AlAs | r2SCAN | computed minimum vertical gap between the valence and conduction bands 2.63 eV [experiment: smallest direct gap = 2.9 eV (zinc blende, photoresponse of surface barrier contact)]
cubic ZnPd7 (Fm-3m), (100) surface | r2SCAN | E_surf 1.72 J m⁻²
triclinic CrBi14O24 (P1) | r2SCAN (remark: not an altermagnet) | current spin polarization along the optimal direction 0.00 % | largest altermagnetic splitting between spin-up and spin-down bands 0.00 eV | mean altermagnetic band splitting 0.000 eV
NiRhAs (P4/nmm) | the RPA on a second structure type (on r²SCAN's orbitals) | RPA-calculated relative energy E_rel of the C1_b (half-Heusler) structure -15 meV per atom
rhombohedral FeCuO3 (R-3) | HSEsol | cell volume per atom 9.4 Å³ per atom
orthorhombic As4S3 (Pnma), (010) surface | r²SCAN+rVV10 | E_surf 0.15 J m⁻²
tetragonal Sn6Rh4Mn (I-42m) | r2SCAN | formation energy from the elements -0.38 eV per atom
Heusler Cu2HfAl (Fm-3m) | BEEF-vdW | magnetic moment 0.00 μ_B/atom
tetragonal ordered Mg0.8Zn0.2O (I4/m) | AFQMC on cohesion (against r²SCAN) | change in cohesive energy on going from DFT to auxiliary-field QMC -0.05 eV per atom
tetragonal InZn2Ti (P4/mmm) | PBEsol+DMFT at 600 K with a fixed double counting | magnetic-ion contribution to the states at the poorer edge of the DMFT gap (0 if there is no gap or a wide band sets it) 0.00 %
orthorhombic Ga2GeO5 (Cmcm) | r2SCAN | cell volume per atom 10.7 Å³ per atom
fergusonite NbYbO4 | r2SCAN | B_0 158 GPa
tetragonal ordered CdSn0.5Si0.5P2 (I-4) | a learned potential, at 300 K with vibrations, on a structure that the potential relaxed and DFT didn't | finite-temperature volume V at 300 K (MLIP, vibrations included) 22.99 Å³ per atom
BaPd2In (Pnma), temperature: 980, phases: crystal | r2SCAN | AIMD crystal volume at 980 K 25.69 Å³ per atom
wulfenite (MoPbO4), (101) surface | r2SCAN | E_surf 0.32 J m⁻²
Zr3Ir (I-42m), (321) surface | r2SCAN | E_surf 1.84 J m⁻²